First-principles data

| formula | space group | system | expt. | functional | remark | atomic volume [Å^3/atom] |
|---|---|---|---|---|---|---|
| Cd$_{2}$Sn$_{2}$BiAs$_{3}$ | C2 | - | - | HSE06 | - | 30.5 |
| Ba2CuAu | P63/mmc | -1.5% uniaxial strain along [1-100] | - | CHGNet 0.3.0 (machine-learned potential) | - | 38.3 |
| PbZn3STe3 | R3m | - | - | HISS | - | 29.5 |
| alpha-titanium | P6$_{3}$/mmc | under biaxial strain of +0.5% in the (10-10) plane | unstrained Ti (P63/mmc): volume = 17.66 Å³/atom (diffraction) | PET-OMAD-S (machine-learned potential) | - | 16.8 |
| Ca2TiO4 | I4/mmm | - | - | PBEsol | - | 12.3 |
| LiH | R3m | -4.5% biaxial strain in the (0001) plane | unstrained LiH (Fm-3m): volume = 8.45 Å³/atom (diffraction) | r2SCAN | - | 7.4 |
| MgCuIn | F-43m | - | - | r2SCAN | - | 20.0 |
| CdS | P42/mnm | -2.4% uniaxial strain along [110] | unstrained CdS (F-43m): volume = 24.81 Å³/atom (diffraction) | r2SCAN+D4 | - | 26.1 |
| HfV$_{2}$Rh$_{9}$ | P-3m1 | under biaxial strain of -0.8% in the (0001) plane | - | PBEsol | - | 13.6 |
| V$_{2}$In$_{3}$ | C2/m | - | - | SevenNet-l3i5 (machine-learned potential) | doubtful: it relaxed to a cell whose proportions differ from the given one's by over 8% | 19.4 |
| V$_{2}$W | I4/mmm | - | - | rMS-RPBEl | - | 14.1 |
| In4AlSb2P3 | Cm | - | - | r2SCAN+D3(BJ) | - | 27.6 |
| NiAs-type magnesium selenide | - | - | - | PBEsol | - | 20.3 |
| Al$_{5}$P$_{2}$AsSb$_{2}$ | R3m | - | - | PET-OMat-S (machine-learned potential) | - | 24.9 |
| HfAuIn | F-43m | under biaxial strain of -1% in the (001) plane | - | PBEsol | - | 21.6 |
| BeAg2SnTeSe3 | P1 | - | - | HSE06 | - | 26.0 |
| Ba$_{3}$CaTe$_{4}$ | Cmmm | - | - | r2SCAN | - | 41.2 |
| Cu$_{2}$InAlSe$_{4}$ | I-4 | - | - | HISS | - | 23.1 |
| Cd$_{3}$Mg$_{2}$SSe$_{4}$ | R3m | - | - | r2SCAN | - | 27.1 |
| WRu2Zn | P4/mmm | - | - | r2SCAN | - | 14.1 |
| Ra$_{2}$PdO$_{3}$ | Immm | - | - | HSE06 | - | 18.7 |
| In$_{3}$Ga$_{2}$PAs$_{4}$ | Imm2 | - | - | r2SCAN | - | 25.6 |
| MoAl3 | P63/mmc | - | MoAl3 (Cm): volume = 15.11 Å³/atom (diffraction) | rSCAN | - | 14.9 |
| CdAl$_{4}$N$_{4}$Te | R3m | - | - | PET-OMAD-S (machine-learned potential) | - | 13.9 |